Computed values

Within DFT-r2SCAN, Zr5ScFe4Cu2 in I4/mmm (remark: doubtful: the average over energy may be far from the value at the Fermi level itself, and can even change the other way) is found to have a DOS near EF (about ±0.4 eV) of 0.613 states/eV per atom.
Ba3Cu4P4 in P-3m1 was studied in DFT-r2SCAN, where its DOS near EF (about ±0.4 eV) equals 0.405 states/eV per atom.
NaFeO6I in P312 was studied in DFT-PBEsol, where its cell volume per atom equals 12.5 Å³ per atom.
Ag4 Sc5 Sn1 in P4/mmm was studied in vdW-DF3-opt2, where its theoretical VBM–CBM gap equals 0.00 eV.
In8 Sr1 in I4/mmm was studied in LDA (VWN), where its DOS near EF (about ±0.4 eV) equals 0.449 states/eV per atom.
TaVN in P3m1 was studied in DFT-PBEsol, where its formation energy per atom equals -0.96 eV atom⁻¹.
A neutral erbium monovacancy in Er1 Fe2 Si2 in I4/mmm (25-atom host supercell) was studied in DFT-PBEsol, where its DOS near EF (about ±0.4 eV) equals 1.667 states/eV per atom, its spin polarization near the Fermi level equals -66.03 %, its total spin magnetic moment of the cell equals 16.42 Bohr magnetons and its max. atomic spin moment ms equals 2.626 Bohr magnetons.
The (10-10) surface of In2Au2Sn in P-3m1 (11.9 Å film) was studied in DFT-PBEsol, where its DOS near EF (about ±0.2 eV) equals 0.456 states/eV per atom.
Within HSE06+D3(BJ), a two-dimensional (2D) nanosheet of Nd1 Te3 in Cmcm (2L) is found to have a max. atomic spin moment ms of 2.876 Bohr magnetons.
Ac1 H1 O2 in P2₁ was studied in SevenNet-l3i5 (machine-learned potential) (remark: doubtful), where its formation energy per atom equals -2.53 eV atom⁻¹.
the (010) As1 In5 N2 Sb2 surface in Cm (8.0 Å thick layer) was studied in DFT-HSE06 (remark: doubtful: it includes the strain energy of another functional's geometry), where its surface energy equals 0.35 J/m^2.
Within DFT-HSE06, Ba6HfO8 in Fm-3m is found to have a theoretical VBM–CBM gap of 3.83 eV.
Within DFT-HSE06, a gallium dopant on a silicon site in wurtzite-stannite Cu₂CdSiS₄ (sublattice concentration 1/4) is found to have an energy of substitution of 0.98 eV.
Within PBEsol+D3, the (100) B1 Ga2 N2 P1 surface in Imm2 (9.6 Å thick layer) is found to have an E_vac − E_VBM of 5.36 eV.
Within HSEsol, Bi1 Ca4 N2 Sb1 Zn2 in Pm is found to have a cell volume per atom of 21.7 Å³ per atom.
Within DFT-r2SCAN, orthorhombic LaScO₃ is found to have an a of 5.796 Å, a cell length b of 8.097 Å and a cell parameter along the c axis of 5.678 Å. Experimentally, it has a = 5.791, b = 8.095, c = 5.68 Å (diffraction, on the paper's own axes).
Within DFT-HSE06, Fr3KBr3Cl in Amm2 is found to have a G_Hill of 5.40 GPa, a VRH Young's modulus of 14.01 GPa, an alloy formation enthalpy from the Cmmm parent compounds Fr₃KBr₄ and Fr₃KCl₄ of 5.248 meV per atom, a Poisson's ratio from the Hill-averaged bulk and shear moduli of 0.296, a polycrystalline P-wave velocity of 2.083 km/s and a transverse elastic wave velocity in the polycrystal of 1.121 km/s.
Within DFT-PBEsol, the (010) Al1 Ba2 surface in C2/m (9.1 Å thick layer) is found to have a DOS near EF (about ±0.2 eV) of 1.127 states/eV per atom.
the (101̄0) Pt5 W1 surface in R32 (8.3 Å thick layer) was studied in EAM (force field), where its surface energy equals 2.38 J/m^2.
Within DFT-PBEsol, an indium dopant on a palladium site (next to 4 Al and 8 Pd) in Al1 Pd6 Ta1 in P4/mmm (sublattice concentration 1/24) is found to have a DOS near EF (about ±0.4 eV) of 0.460 states/eV per atom.
Br substituting for Te (next to 3 Ta) in HfTaS2Te2 in P3m1 (25% Br) was studied in r2SCAN+D3(BJ), where its a equals 3.624 Å, its cell parameter along the c axis equals 12.69 Å, its ⟨d⟩ from the doped site to its 3 NNs equals 2.741 Å and its relative change in volume per atom equals -2.150 %.
An aluminum dopant on a silicon site in Fe3C-type Pt₃Si (sublattice concentration 1/8) was studied in DFT-HSE06, where its DOS near EF (about ±0.4 eV) equals 0.215 states/eV per atom.
Within EAM (force field), Mg1 Pt1 Zr2 in P4mm is found to have a cell volume per atom of 20.7 Å³ per atom.
Al1 O3 Sr1 in Pm3̄m was studied in WC, where its DOS near EF (about ±0.4 eV) equals 0.726 states/eV per atom.